Simulation summary

| Compound | Symmetry | Case | Functional | Calculated VBM–CBM gap [eV] | expt. |
|---|---|---|---|---|---|
| MoZnSrBaO6 | F-43m, cubic | - | hybrid DFT (HSE06) | 3.7 | - |
| In2Y2S | R-3m, rhombohedral | under biaxial strain of +2% in the (0001) plane, other dimensions fixed | DFT (r2SCAN) | 0.0 | - |
| IrRu | P-6m2, hexagonal | - | hybrid DFT (HSE06) | 0.0 | - |
| fcc Ca | Fm-3m, cubic | under uniaxial strain of +3% in the [111] direction, other dimensions fixed | hybrid DFT (HSE06) | 0.0 | unstrained Ca (Fm-3m): band gap = 0 eV (a metal, no gap) |